| crystal | symmetry | expt. | functional | V/N [Å^3/atom] |
|---|---|---|---|---|
| Gd3O7Sb | Cmcm | - | DFT (r2SCAN) | 13.7 |
| NaGaP | P-3m1 | - | DFT (r2SCAN) | 24.2 |
| CrB-type BNi | - | volume = 8.02 Å³/atom (diffraction) | DFT (r2SCAN) | 7.9 |
| Li2Cd2O3 | R-3m | - | DFT (r2SCAN) | 10.9 |
| AuO3Se | P-1 | - | vdW-DF3-opt2 | 15.5 |
| Ti5Fe3 | P4/mmm | - | DFT (r2SCAN) | 13.7 |
| CaMgSi | Pnma | volume = 22.68 Å³/atom (100 K, diffraction) | DFT (r2SCAN) | 22.8 |
| Cu2Ga2SeTe3 | C2 | - | r²SCAN+rVV10 | 25.5 |
| ordered ZnTe0.2Se0.8 | I-4m2 | - | hybrid DFT (HSE06) | 24.3 |
| orthorhombic BaSi2 | - | volume = 29.03 Å³/atom (diffraction) | DFT (r2SCAN) | 29.4 |
| C3Mn7 | Pnma | volume = 9.46 Å³/atom (298 K, diffraction) | DFT (r2SCAN) | 10.2 |
| Bi2Rb | Fd-3m | - | DFT (r2SCAN) | 37.2 |
| Ga2O4Pb | Ama2 | volume = 15.07 Å³/atom (diffraction) | DFT (r2SCAN) | 15.2 |
| ordered MgSe0.5S0.5 | R-3m | - | r²SCAN+rVV10 | 18.9 |
| Ta3AlC | Pm-3m | - | DFT (r2SCAN) | 15.6 |
| F6RhZn | R-3 | - | DFT (r2SCAN) | 12.2 |